Lu3HfPd4 (Cm) (ε_[001] = +1.6%, uniaxial) was studied in DFT (r2SCAN), where its density of states within about 0.2 eV of the Fermi level equals 0.556 states/eV per atom, its energy relative to the unstrained cell equals 1.450 meV/atom and its uniaxial stress, positive in tension equals 1.333 GPa.
TiNbPt6 (P4/mmm) was studied in WC, where its density of states within about 0.2 eV of the Fermi level equals 1.105 states/eV per atom.
Within hybrid DFT (HSE06), CuGe2P3 (Imm2) (using the CuGe2As3 cell parameters) is found to have a density of states within about 0.2 eV of the Fermi level of 0.035 states/eV per atom.
Within DFT (LDA), RhIn2 (Fm-3m) (using the AuIn2 cell parameters) is found to have a density of states within about 0.2 eV of the Fermi level of 0.564 states/eV per atom and a mean Fermi velocity of 7.804 10⁵ m/s.
Ti4CN2 (I-4m2) was studied in DFT (r2SCAN), where its density of states within about 0.2 eV of the Fermi level equals 0.659 states/eV per atom.
Within DFT (r2SCAN), L12 YAl3 (Pm-3m) is found to have a density of states within about 0.2 eV of the Fermi level of 0.277 states/eV per atom, a mean Fermi velocity of 8.935 10⁵ m/s, a Drude plasma energy (mean over directions) of 5.963 eV, a resistivity times mean free path, ρλ (mean over directions) of 14.28 10⁻¹⁶ Ω m² and an energy relative to the P63/mmc structure of 28.86 meV/atom.
TaCo3 (Pmmn) was studied in PBEsol+SOC, where its density of states within about 0.2 eV of the Fermi level equals 1.157 states/eV per atom, its largest spin moment on one atom equals 1.011 μB and its largest orbital moment on one atom, in size equals 0.063 μB.
HfGe3Zr4N2 (Fmmm) was studied in r2SCAN+SOC, where its density of states within about 0.2 eV of the Fermi level equals 0.653 states/eV per atom.
Within DFT-PBEsol, YScPd2 (Fm-3m) (on the lattice of YScCu2) is found to have a density of states within about 0.2 eV of the Fermi level of 0.658 states/eV per atom, a mean Fermi velocity of 6.044 10⁵ m/s, a Drude plasma energy (mean over directions) of 6.558 eV and a resistivity times mean free path, ρλ (mean over directions) of 8.029 10⁻¹⁶ Ω m².
PdAl (P213) (-1% biaxial strain in the (001) plane) was studied in optB88-vdW, where its density of states within about 0.2 eV of the Fermi level equals 0.270 states/eV per atom, its energy relative to the unstrained cell equals 2.293 meV/atom and its mean in-plane stress, positive in tension equals -2.563 GPa.
TiGaAl2 (I4/mmm) (on the lattice of ZrGaAl2) was studied in optB88-vdW, where its density of states within about 0.2 eV of the Fermi level equals 0.444 states/eV per atom and its mean Fermi velocity equals 4.899 10⁵ m/s.
Within DFT-PBEsol, Zn5Ag (P4/mmm) (using the Au5Ag cell parameters) is found to have a density of states within about 0.2 eV of the Fermi level of 0.349 states/eV per atom, a Drude plasma energy (mean over directions) of 9.771 eV, a Drude plasma energy (in the basal plane) of 10.02 eV, a Drude plasma energy (along c) of 9.247 eV, a resistivity times mean free path, ρλ (mean over directions) of 7.202 10⁻¹⁶ Ω m² and a resistivity times mean free path, ρλ (in the basal plane) of 6.832 10⁻¹⁶ Ω m².
Within DFT-PBEsol, MgYPdCu (F-43m) is found to have a density of states within about 0.2 eV of the Fermi level of 0.618 states/eV per atom, a mean Fermi velocity of 5.912 10⁵ m/s, a shear modulus (Hill average) of 22.94 GPa, a Young's modulus (Hill average) of 63.25 GPa, an elastic constant C11 of 119.3 GPa and an elastic constant C12 of 70.69 GPa.
Ni3Zn3Al (R-3m) was studied in r2SCAN+rVV10 (remark: doubtful), where its density of states within about 0.2 eV of the Fermi level equals 0.335 states/eV per atom.
Within r2SCAN+SOC, CuTi2As3 (P-4m2) is found to have a density of states within about 0.2 eV of the Fermi level of 0.507 states/eV per atom.
Measurements on unstrained Ni0.5Pt0.5 (alloy, Fm-3m) find an ordered moment of 0.28 μB (for Ni, magnetic diffuse neutron scattering). PtNi (R-3m) ((11-20) in-plane biaxial strain of +1%) was studied in r2SCAN+rVV10, where its density of states within about 0.2 eV of the Fermi level equals 0.611 states/eV per atom, its mean Fermi velocity equals 5.522 10⁵ m/s, its spin polarisation near the Fermi level equals -41.18 %, its largest spin moment on one atom equals 0.989 μB, its energy relative to the unstrained cell equals 3.478 meV/atom and its mean in-plane stress, positive in tension equals 4.140 GPa.
Within DFT-PBEsol, FeMg2 (Cmcm) is found to have a density of states within about 0.2 eV of the Fermi level of 0.524 states/eV per atom, a spin polarisation near the Fermi level of -32.65 % and a largest spin moment on one atom of 2.445 μB.
Y2LuInO (P4/mmm) (at 15 GPa) was studied in DFT (r2SCAN), where its density of states within about 0.2 eV of the Fermi level equals 0.477 states/eV per atom.
HfAuCuIn (F-43m) was studied in DFT-PBEsol, where its density of states within about 0.2 eV of the Fermi level equals 0.330 states/eV per atom, its mean Fermi velocity equals 7.169 10⁵ m/s, its shear modulus (Hill average) equals 35.68 GPa, its Young's modulus (Hill average) equals 98.82 GPa, its elastic constant C11 equals 161.5 GPa and its elastic constant C12 equals 133.3 GPa.
Within hybrid DFT (HSE06), WRuCu2 (Cmcm) is found to have a density of states within about 0.2 eV of the Fermi level of 0.458 states/eV per atom.
NbTa2Mo (F-43m) (on the lattice of NbW2Mo) was studied in hybrid DFT (HSE06), where its density of states within about 0.2 eV of the Fermi level equals 0.853 states/eV per atom.
Within r2SCAN-L, Ni3Si (Pm-3m) (-1% uniaxial strain along [110]) is found to have a density of states within about 0.2 eV of the Fermi level of 0.576 states/eV per atom, a mean Fermi velocity of 1.499 10⁵ m/s, an energy relative to the unstrained cell of 1.076 meV/atom and a uniaxial stress, positive in tension of -3.114 GPa.
Within WC, BaSrFe2C6 (Fm-3m) (using the BaSrFe2O6 cell parameters) is found to have a density of states within about 0.2 eV of the Fermi level of 0.887 states/eV per atom, a spin polarisation near the Fermi level of 27.30 % and a largest spin moment on one atom of 0.798 μB.
Within hybrid DFT (HSE06), LaNiAl4Ge2 (R-3m) (+2% biaxial strain in the (0001) plane, other dimensions held) is found to have a density of states within about 0.2 eV of the Fermi level of 0.180 states/eV per atom, an energy relative to the unstrained cell of 10.52 meV/atom and a mean in-plane stress, positive in tension of 4.114 GPa.
Within DFT-PBEsol, TiCoIrAl (Pmmm) is found to have a density of states within about 0.2 eV of the Fermi level of 0.577 states/eV per atom, a mean Fermi velocity of 3.087 10⁵ m/s, a spin polarisation near the Fermi level of 29.53 %, a shear modulus (Hill average) of 90.15 GPa, a Young's modulus (Hill average) of 237.2 GPa and a largest spin moment on one atom of 0.790 μB.
Within TASK, δ-AuSn (P63/mmc) ((0001) in-plane biaxial strain of +2.4%) is found to have a density of states within about 0.2 eV of the Fermi level of 0.300 states/eV per atom and a mean Fermi velocity of 12.85 10⁵ m/s.
Nb2GaAl3 (R-3m) was studied in DFT (r2SCAN), where its density of states within about 0.2 eV of the Fermi level equals 0.555 states/eV per atom.
Within DFT (r2SCAN), ScSb (P63/mmc) (at 2 GPa) is found to have a density of states within about 0.2 eV of the Fermi level of 0.190 states/eV per atom, a mean Fermi velocity of 5.047 10⁵ m/s, a Drude plasma energy (mean over directions) of 2.367 eV, a Drude plasma energy (in the basal plane) of 2.511 eV, a Drude plasma energy (along c) of 2.049 eV and a resistivity times mean free path, ρλ (mean over directions) of 52.52 10⁻¹⁶ Ω m².
Within HSE12+SOC, Mg2YN (R-3m) is found to have a density of states within about 0.2 eV of the Fermi level of 0.238 states/eV per atom and a mean Fermi velocity of 4.087 10⁵ m/s.
GeSi6C (R3m) (ε_[1-100] = +1.6%, uniaxial) was studied in AM05, where its density of states within about 0.2 eV of the Fermi level equals 0.047 states/eV per atom.
Within HISS, IrAg7 (Fm-3m) is found to have a density of states within about 0.2 eV of the Fermi level of 0.283 states/eV per atom.
ZrV4W (F-43m) was studied in r2SCAN+rVV10, where its density of states within about 0.2 eV of the Fermi level equals 1.437 states/eV per atom.